HSE06 gives the (11-20) surface of Sn2SeTe [R-3m] (4.3 Å film) an E$_{vac}$ − E$_{CBM}$ of 3.57 eV.
PBEsol gives the (001) face of lithium aluminate [P4$_1$2$_1$2] (6.3-Å-thick slab) a surface energy of 1.67 J/m2.
r²SCAN gives a neutral S vacancy in BaLi$_2$GeS$_4$ [I-42m] (cell size N$_{atoms}$ = 32) an average outward breathing displacement of the defect's nearest neighbours of 0.047 Å and a greatest distance moved by any host atom of 0.389 Å.
r²SCAN gives a nanosheet of Ga$_2$TeSe [R3m] (1-layer slab) (remark: doubtful) an IP of 5.33 eV.
PBE+D3(BJ) gives HfZrSe$_2$Te$_2$ [Pm] a lattice parameter along the a axis of 6.351 Å, a cell length b of 3.795 Å, a lattice parameter c of 6.571 Å, a density ρ of 7.159 g/cm³, an average nearest-neighbor distance of 2.734 Å and an interaxial angle β in the conventional cell of 90.01 °.
r²SCAN predicts that substitutional Cs on the K site in perovskite potassium magnesium fluoride [Pm-3m] (1 out of 7) has an energy of substitution of 0.80 eV.
HSE06@PBE predicts that a neutral Te vacancy (3-fold site) in Sb$_4$Se$_3$Te$_3$ [P-1] (cell size N$_{atoms}$ = 30) has a calculated largest eigenvalue gap in the neighborhood of the Fermi level of 0.337 eV and a calculated energy gap between occupied and unoccupied states of 0.337 eV. Experiment gives undoped Sb2Se1.5Te1.5 (alloy) an optical gap of 0.09 eV (optical properties).
rVV10 gives hcp cobalt [P6$_3$/mmc] a mean density of states in a window of roughly ±0.4 eV centred on E$_F$ of 1.016 states/eV per atom, a spin polarisation near the Fermi level of -42.76 % and a maximum atom-resolved spin moment of 1.572 μ_B. When Co (P63/mmc) is measured, the ordered moment is 1.72 μB (for Co, 0 K, neutron diffraction).
HSE06@PBE predicts that a sheet of orthorhombic TlF [Pbcm] (2 layers) has an E$_{vac}$ − E$_{CBM}$ of 2.32 eV.
optB86b-vdW gives the (10-10) surface of wurtzite AlN [P63mc] (10.8 Å film) an IP of 5.79 eV. When AlN (P63mc) is measured, the ionisation energy is 9.5 eV (air-exposed epitaxial film, unchanged after sputter and anneal, synchrotron ARUPS).
r²SCAN gives a neutral As vacancy (site 1 of 2) in Ga$_5$P$_2$As$_3$ [Cm] (cell size N$_{atoms}$ = 30) an average outward breathing displacement of the defect's nearest neighbours of -0.198 Å and a greatest distance moved by any host atom of 0.531 Å.
r²SCAN predicts that Li$_2$CuP [P6$_3$/mmc] has a mean density of states in a window of roughly ±0.4 eV centred on E$_F$ of 0.073 states/eV per atom.
AM05 gives the (11-20) face of CdZnSe$_2$ [R3m] (10.3-Å-thick slab) (remark: doubtful: it includes the strain energy of another functional's geometry) a surface energy of 0.32 J/m2.
PBE predicts that substitutional W on the Mo site in MoGeSi [I4mm] (1 out of 9) has a mean density of states in a window of roughly ±0.4 eV centred on E$_F$ of 0.180 states/eV per atom.
r²SCAN predicts that a neutral O vacancy (6-fold site) in Ba2CaWO6 [I4/m] (30-atom cell) (remark: doubtful) has a net spin magnetization integrated over the cell of 0.028 μ_B.
HSE06@PBE predicts that a nanosheet of Mo$_2$S$_3$Se [Pm] (2L) has a calculated E$_{gap}$ of 1.73 eV. In experiments on Mo2S3Se (alloy, P63/mmc), the optical gap is 1.79 eV (1 layer, photoluminescence).
r²SCAN gives the (11-20) face of wurtzite magnesium telluride (6.9-Å-thick slab) a surface energy of 0.38 J/m2.
PBE predicts that a neutral O interstitial in ZrTe2 [P-3m1] (27-atom cell, Te-rich) (remark: doubtful: it includes the strain energy of another functional's geometry) has a formation energy E$_f$ of -1.68 eV.
PBEsol predicts that Au$_2$Ag [P-3m1] has a mean density of states in a window of roughly ±0.2 eV centred on E$_F$ of 0.270 states/eV per atom and a mean magnitude of the group velocity on the Fermi surface of 12.87 10⁵ m/s.
PBEsol gives a neutral O vacancy (site 6 of 6) in K3NdP2O8 [P21/m] (28-atom cell, from the pure elements) a formation energy E$_f$ of 4.60 eV.
PBE gives a (11-20)-oriented film of MgAl (approximately 9 Å thick, {110} in cubic notation, with indium replacing the outermost magnesium) an average nearest-neighbor distance of 2.873 Å, a thickness excluding van der Waals radii of 7.807 Å and a nearest-neighbor distance between a substituted site and the rest of the film of 3.026 Å.
PBE predicts that In2Ga3P5 [Imm2] has an E$_{form}$ of -0.33 eV atom⁻¹.
PBE predicts that TaNb$_2$C$_3$ [Immm] has a lattice parameter along the a axis of 3.166 Å, a cell length b of 4.476 Å, a lattice parameter c of 9.500 Å, a density ρ of 9.938 g/cm³, an average nearest-neighbor distance of 2.232 Å and a smallest interatomic separation of 2.226 Å.
PBE predicts that the (111) surface of L12 LaPb3 [Pm-3m] (11.5 Å film) (remark: doubtful) has a mean density of states in a window of roughly ±0.2 eV centred on E$_F$ of 0.814 states/eV per atom.